First-principles data

With hybrid DFT (HSE06), we obtain for Ba₂FeNbO₆ (P4/mmm, #123) a calculated Eg^dir of 3.19 eV.
With DFT (r2SCAN), we obtain for WOI₃ (Immm, #71) (remark: without LO-TO splitting) a highest-frequency Γ mode without LO–TO splitting of 490 cm-1.
With r²SCAN+rVV10, we obtain for Cs2PtGe (Cmcm) a ΔHf of -0.33 eV per atom.
With DFT (r2SCAN), we obtain for BaNiN (P4₂/mmc, #131) an average volume per atom of 18.5 Å³ per atom. Measurements on BaNiN (Pnma) find a volume of 19.89 Å³/atom (diffraction).
With DFT (r2SCAN), we obtain for CuTi₃O₃ (Pm-3m, #221) a ΔHf of -1.87 eV per atom.
With r²SCAN+rVV10, we obtain for vacancy-ordered double perovskite Cs₂PdBr₆ (Fm-3m, #225) a net spin moment of 0.00 μB/atom.
With DFT-PBEsol, we obtain for LaNiPdAl₅ (Imm2, #44) an average volume per atom of 17.6 Å³ per atom.
Calculations on SrZnF₄ (I4₁/a, #88) (temperature: 300) with Boltzmann equation in PET-MAD (on a structure that the potential relaxed and DFT didn't) yield a phonon mean free path at 50% cumulative lattice thermal conductivity at 300 K (BTE, machine-learning potential) of 3.2 nm.
With r²SCAN+rVV10, we obtain for Cs₃Ge₃BrCl₈ (Pmn2₁, #31) a net spin moment of 0.00 μB/atom.
Calculations on Rb2ZrS4 (Pbca) with r²SCAN+rVV10 yield a low-frequency dielectric constant of 9.4.
Calculations on ε-Cd(IO₃)₂ with DFT (r2SCAN) yield a low-frequency dielectric constant of 11.4.
Calculations on B1 NbC with PET-OMAD, quasi-harmonic to first order, on a structure that the potential relaxed and DFT didn't yield an αL (directional avg., 300 K, ML potential) of 8.7 ppm/°C, a mean αL (ML potential, 300–1000 K) of 10.1 ppm/°C, an average Grüneisen parameter at 300 K from a machine-learning potential of 2.46, an αV KT (300 K, ML potential) of 6.98 MPa/K, a lattice thermal expansion coefficient (1/a)(da/dT) at 300 K with an ML potential of 8.7 ppm/°C and a b-axis CTE at 300 K (ML potential) of 8.7 ppm/°C. Experiment gives NbC (Fm-3m) a linear thermal expansion coefficient of 7.02 10⁻⁶/K and a linear thermal expansion coefficient of 6.65 10⁻⁶/K (face-centred cubic).